Ca$_{6}$Ni$_{8}$Zn$_{15}$ (Fm$\bar{3}$m, no. 225) by DFT (r2SCAN) → volume per atom 16.2 Å3/atom
LiMn$_{2}$O$_{4}$ (P$\bar{3}$m1, no. 164) by r2SCAN+U → volume per atom 9.7 Å3/atom [lab value: LiMn2O4 (Fd-3m): volume = 10.02 Å³/atom (diffraction)]
CsNiPO$_{4}$ (P$\bar{1}$, no. 2) by DFT (r2SCAN) → volume per atom 16.6 Å3/atom
Ba2ZnUO6 (Fm-3m) by r2SCAN+U → volume per atom 14.8 Å3/atom
CrVO$_{3}$ (R$\bar{3}$, no. 148) by r2SCAN+U+rVV10 → volume per atom 9.9 Å3/atom
BaSc2F8 (C2/m) by DFT (r2SCAN) → volume per atom 12.3 Å3/atom
Ti$_{4}$PdCd (P4/mmm, no. 123) by DFT (r2SCAN) → volume per atom 17.1 Å3/atom
Co$_{6}$Rh (R$\bar{3}$, no. 148) by DFT (r2SCAN) → volume per atom 11.4 Å3/atom
Sb2O5 (C2/c) by r2SCAN+rVV10 → volume per atom 11.4 Å3/atom [lab value: volume = 11.37 Å³/atom (diffraction)]
LaRu$_{3}$Si$_{2}$ (P6/mmm, no. 191) by DFT (r2SCAN) → volume per atom 16.7 Å3/atom [lab value: LaRu3Si2 (P63/m): volume = 16.55 Å³/atom (diffraction)]
Li$_{3}$CrH$_{2}$O$_{2}$ (Cmmm, no. 65) by DFT (r2SCAN) → volume per atom 8.0 Å3/atom
HfNF (P2$_{1}$/c, no. 14) by r2SCANh → volume per atom 12.3 Å3/atom